Benchmark for K2CuIn3Se6 (C2/c)

Volume
- calculated, MS2: 29.42 Å³/atom
- calculated, DFT (LDA): 27.43 Å³/atom
- calculated, r2SCAN+rVV10: 28.81 Å³/atom
- calculated, B3LYP: 31.55 Å³/atom
- calculated, r2SCANh: 29.4 Å³/atom
- calculated, rev-vdW-DF2: 29.42 Å³/atom
- calculated, vdW-DF-cx: 29.09 Å³/atom
- calculated, PBE0: 29.9 Å³/atom
- calculated, DFT-PBEsol: 28.84 Å³/atom
- calculated, DFT-PBE: 30.7 Å³/atom
- calculated, r2SCAN0: 29.24 Å³/atom
- calculated, DFT-r2SCAN: 29.45 Å³/atom
- calculated, optB88-vdW: 29.72 Å³/atom
- calculated, DFT-HSE06: 29.99 Å³/atom
- expt.: 28.88 Å³/atom (293 K, diffraction)